{"compound": "rutile TiO₂", "space_group": "P4₂/mnm", "system": "+0.75% (001) biaxial strain", "method": "Buckingham (force field)", "cell volume per atom [Å^3/atom]": 10.2, "expt.": "unstrained TiO2 (P42/mnm): volume 10.41 Å³/atom (diffraction)"}
{"compound": "Rb₂Cs₂Cl₃Br", "space_group": "P4mm", "system": "-0.8% (100) biaxial strain", "method": "PBE+D4", "cell volume per atom [Å^3/atom]": 34.9}